{"compound": "wurtzite indium nitride", "lab value": "C12 = 104 GPa (298 K); InN (P63mc): C11 = 225 GPa (film, grazing-incidence inelastic x-ray scattering), C13 = 108 GPa (film, grazing-incidence inelastic x-ray scattering), C33 = 265 GPa (film, grazing-incidence inelastic x-ray scattering)", "method": "DFT-PBEsol", "VRH shear modulus G [GPa]": 53.67, "VRH Young's modulus [GPa]": 142.2, "elastic stiffness constant C11 [GPa]": 213.9, "elastic stiffness constant C12 [GPa]": 106.7, "elastic stiffness constant C13 [GPa]": 88.27, "elastic stiffness constant C33 [GPa]": 221.8}
{"compound": "CSi7", "space_group": "I-42m", "method": "DFT-PBEsol", "VRH shear modulus G [GPa]": 74.35, "VRH Young's modulus [GPa]": 183.2, "elastic stiffness constant C11 [GPa]": 186.4, "elastic stiffness constant C12 [GPa]": 77.14, "elastic stiffness constant C13 [GPa]": 77.73}
{"compound": "NaYF4", "space_group": "R-3m", "system": "on the lattice of NaInF4", "method": "PET-MAD-S 1.6 (machine-learned potential)", "VRH shear modulus G [GPa]": 35.70, "VRH Young's modulus [GPa]": 92.27, "elastic stiffness constant C11 [GPa]": 177.2, "elastic stiffness constant C12 [GPa]": 63.59, "elastic stiffness constant C13 [GPa]": 59.03, "elastic stiffness constant C33 [GPa]": 61.55}
{"compound": "LiCdF3", "space_group": "Pm-3m", "method": "DFT (r2SCAN)", "VRH shear modulus G [GPa]": 51.60, "VRH Young's modulus [GPa]": 133.5, "elastic stiffness constant C11 [GPa]": 201.6, "elastic stiffness constant C12 [GPa]": 60.60, "elastic stiffness constant C44 [GPa]": 41.79}